Ag7Al in Fm-3m; HSE06; cell volume per atom: 17.3 Å³ per atom
ordered In0.8Ga0.2P in R-3m, fixed In4GaAs5 cell; r2SCAN; calculated E_gap: 0.00 eV [observed: unstrained In0.8Ga0.2P (alloy, F-43m): band gap 1.54 eV (single crystal, 300 K, direct, absorption)]
GeAsSe in Pnna, +4.5% uniaxial deformation along [100]; HSE06+D3(BJ); calculated direct band gap: 2.250 eV
CrP in Cmcm; LDA; calculated E_gap: 0.00 eV
CrCoPt2 in P4/mmm, (001) in-plane biaxial strain of +3%; HSE12s (remark: doubtful: it relaxed to a cell whose proportions differ from the given one's by over 8%); cell volume per atom: 15.0 Å³ per atom [observed: unstrained CrCoPt2 (P4/mmm): volume 13.66 Å³/atom (diffraction)]
W2Pt3 in I4/mmm; PET-OMAD-S (machine-learned potential); enthalpy of formation: -0.27 eV/atom
ε-Ti2N in P4_2/mnm, (100) in-plane biaxial strain of +1.2%; r2SCAN; cell volume per atom: 12.4 Å³ per atom [observed: unstrained Ti2N (P42/mnm): volume 12.37 Å³/atom (diffraction)]
CrSn2TaO8 in Immm; PBEsol; calculated E_gap: 0.36 eV
ordered In0.4Ga0.6As in Imm2, (001) in-plane biaxial strain of +2%; HSE06; calculated direct band gap: 0.579 eV [observed: In0.4Ga0.6As (alloy, F-43m): band gap 0.9 eV (polycrystal, direct, n-type, extrapolated to 0 K, optical absorption)]
TiHfIn in P4/nmm; r2SCAN; cell volume per atom: 21.3 Å³ per atom
Ba3GaO in Pm-3m; MN12-SX; electronic DOS in a window of about ±0.2 eV centered on the Fermi energy: 0.912 states/eV per atom
PtAu3Pd3Al in C2/c; HSE06 (remark: doubtful: it includes the strain energy of another functional's geometry); enthalpy of formation: -0.37 eV/atom